[DFT (r2SCAN)] ZnRhTi [P-3m1, trigonal]: maximum local magnetic moment = 0.49 Bohr magnetons, net magnetization = 0.00 T, Fermi-level spin polarization magnitude = 0.00 %, magnetic energy difference ΔE = E_other − E_FM (lowest-energy other order) = -315 meV per magnetic atom
[DFT (r2SCAN)] L12 AlZr₃: density ρ = 5.95 g/cc, signed distance to the hull of all other phases (positive above) = -11 meV per atom, cohesive energy per atom = 5.47 eV per atom, N(E_F) = 0.68 per eV per atom [expt.: density 5.971 g/cm³ (X-ray density)]
[DFT (r2SCAN)] Pt₂ZrCaAs₂ [P6₃/mmc, hexagonal]: formation energy per atom = -1.14 eV per atom
[r²SCAN+rVV10] Zn₃CdS₄ [I-42m, tetragonal]: net magnetic moment μ = 0.00 μ_B/atom
[hybrid DFT (HSE06)] VRb₂O₃ [Cmce, orthorhombic]: calculated smallest direct gap = 2.76 eV, calculated E_g (with SOC) = 2.75 eV
[DFT (r2SCAN)] Ti₅Al₂Mg₂O₁₅ [C2/m, monoclinic]: calculated smallest direct gap = 1.47 eV
[r²SCAN+rVV10] CaTe [P6₃/mmc, hexagonal]: net magnetic moment μ = 0.00 μ_B/atom
[DFT (r2SCAN)] Ti₉Zr₂₇CN₃₅ [Cm, monoclinic], non-spin-polarized: density ρ = 6.84 g/cc, cohesive energy per atom = 7.03 eV per atom, N(E_F) = 0.321 per eV per atom
[r²SCAN+U+rVV10] VTi₂O₅(3 1 -4) slab [C2/c, monoclinic]: surface energy per unit area = 1.58 J/m^2
[BEEF-vdW, on RPBE's structures] tetragonal Ni₂BaAs₂(1 0 3) slab [I4/mmm, tetragonal]: energy of adsorption E_ad of hydrogen at the BEEF-vdW level = 0.31 eV, energy of adsorption E_ad of sulfur at the BEEF-vdW level = -0.99 eV, ΔE_H* − ΔE_S* from BEEF-vdW = 1.30 eV
[r²SCAN+rVV10] ZnK₂I₄ [P2₁/m, monoclinic]: density ρ = 3.87 g/cc, signed distance to the hull of all other phases (positive above) = -10 meV per atom, cohesive energy per atom = 2.60 eV per atom
[DFT (r2SCAN)] Mg₄Ca₇SrO₁₂(02-21) slab [P3m1, trigonal]: surface energy per unit area = 1.16 J/m^2
[hybrid DFT (HSE06)] Zn₇CdO₈ [Cm, monoclinic]: calculated E_g (with SOC) = 2.22 eV, density ρ = 5.83 g/cc, signed distance to the hull of all other phases (positive above) = 20 meV per atom
[GW (G0W0 from HSE06)] B20 RuGe [P2₁3, cubic], start: HSE06: calculated band gap = 0.45 eV [expt.: band gap 0.15 eV (B20 cubic, ceramic, electrical resistivity)]
[DD-RSH-CAM with spin-orbit coupling] HgZnTe2 [P-4m2]: calculated band gap = 0.97 eV
[DFT (r2SCAN)] Hf₅B₆ [Cmmm, orthorhombic]: volume per atom = 12.1 Å3/atom